* Rb2SrCaP2 (space group #115): r²SCAN elastic stiffness c33 38.66 GPa, elastic stiffness c44 5.24 GPa, VRH Poisson's ratio 0.307, isotropic aggregate VP 3.610 km/s, S-wave velocity of the polycrystalline material 1.906 km/s, elastic-constant Debye temperature TD 193.6 K
* ZrVPt4Ga2 (space group P-3m1), 2 + 2 superlattice: HSE03 density of states N(E) averaged over approximately EF ± 0.4 eV 0.361 states/eV per atom
* ZrHfCrSe (space group Amm2), 1 + 1 superlattice: r²SCAN (remark: doubtful: a missing or small moment may come from starting with too little spin, or none) mean interatomic distance between chromium and its 10 nearest neighbouring atoms 2.871 angstrom
* PrNi2In (space group #51): HISS magnetic moment per atom 0.53 μB per atom
* PtMg3 (space group #221): PBEsol E_form -0.45 eV/atom [experiment: PtMg3 (P63cm): formation enthalpy -215.6 kJ/mol (powder, 298 K, solution calorimetry)]
* MgAl2Se4 (space group P-42m): WC (remark: doubtful) hole effective mass mh* harmonically averaged over directions 0.860 m₀
* Sc3InS6 (space group #146): AM05 (remark: doubtful: it includes the strain energy of another functional's geometry) E_form -1.58 eV/atom
* Y2InGaC2O2 (space group #156), 2:2 superlattice: HSE12s calculated VBM–CBM gap 2.11 eV
* NiIr2Si2 (space group #164): AM05 cell volume per atom 13.3 Å3/atom
* chalcopyrite copper indium diselenide: HSE06 (remark: doubtful: it includes the strain energy of another functional's geometry) E_form -0.60 eV/atom [experiment: formation enthalpy -200 kJ/mol]
* Hf2CuPd (space group #99), 1:1 superlattice: PET-OMAD-S (machine-learned potential) E_form -0.43 eV/atom
* HfZrB4 (space group #191), 1:1 superlattice: MS2 (remark: doubtful: it includes the strain energy of another functional's geometry) E_form -1.03 eV/atom